Ta$_2$ZnAl in #38 was studied in PBEsol, where its atomic volume equals 16 Å³ per atom. Within HSE06, AlInSe$_2$ in #8 is found to have an atomic volume of 23 Å³ per atom. Within PBEsol, CsRbS$_2$ in #44 is found to have an atomic volume of 39 Å³ per atom. KCu2SbSe4 in I-42m was studied in HSE06, where its atomic volume equals 27 Å³ per atom. YNiSi in #129 was studied in BEEF-vdW, where its atomic volume equals 18 Å³ per atom. Within rVV10, nickel monotelluride in #166 (-1% uniaxial strain along [1-100]) is found to have an atomic volume of 22 Å³ per atom. As measured, unstrained NiTe (P63/mmc) has a volume of 18.45 Å³/atom (diffraction). Within PET-MAD-S 1.6 (machine-learned potential), BaSbAs in #38 (at 1.5 GPa) is found to have an atomic volume of 31 Å³ per atom. Within PBEsol, SrRuCuSi$_2$ in #119 is found to have an atomic volume of 17 Å³ per atom. Within r²SCAN+D3(BJ), stannic chloride in #215 (remark: doubtful: two programs disagree under rev-vdW-DF2) is found to have an atomic volume of 30 Å³ per atom. Within PBEsol, Rb2LuGaBr6 in R-3 is found to have an atomic volume of 35 Å³ per atom. Within PBEsol, Ca$_3$Ga$_2$O$_6$ in #139 (at 3 GPa) is found to have an atomic volume of 12 Å³ per atom. Cs2SeI4 in I4/mmm (+1.2% biaxial strain in the (001) plane) was studied in PBEsol, where its atomic volume equals 50 Å³ per atom. Within MS1, Ca$_5$Bi$_2$O$_2$ in #123 is found to have an atomic volume of 25 Å³ per atom. Within PBEsol, Mg2ZnY2Mn in I4mm is found to have an atomic volume of 22 Å³ per atom. Ti3Mo2Si2C7 in R3m was studied in HSE06, where its atomic volume equals 12 Å³ per atom. Within rev-vdW-DF2, MgLaRu2Ge2 in P4mm is found to have an atomic volume of 20 Å³ per atom. tetragonal platinous sulfide was studied in GFN1-xTB (tight binding) (remark: doubtful: it relaxed to a cell whose proportions differ from the given one's by over 8%), where its atomic volume equals 19 Å³ per atom. When it is measured, the volume is 18.36 Å³/atom (diffraction). Ta2NbSn3Se6 in P-62m was studied in N12, where its atomic volume equals 23 Å³ per atom. Within r²SCAN+D3(BJ)-ATM+SOC, RbAg$_2$RhF$_6$ in #148 (+1.6% biaxial strain in the (11-20) plane) is found to have an atomic volume of 16 Å³ per atom. ScAl3N4 in P3m1 was studied in vdW-DF2, where its atomic volume equals 12 Å³ per atom. Ti$_3$CoIr$_2$Al$_6$ in #65 was studied in HSE06, where its atomic volume equals 14 Å³ per atom. Within PBEsol, Sr2CAs2ClBr in Cm is found to have an atomic volume of 28 Å³ per atom. antifluorite dilithium oxide (+2.4% uniaxial strain along [110]) was studied in LDA, where its atomic volume equals 8 Å³ per atom. In experiments on unstrained Li2O (Fm-3m), the volume is 8.23 Å³/atom (diffraction). BaMgHg2Al2 in P-3m1 was studied in SevenNet-l3i5 (machine-learned potential), where its atomic volume equals 26 Å³ per atom.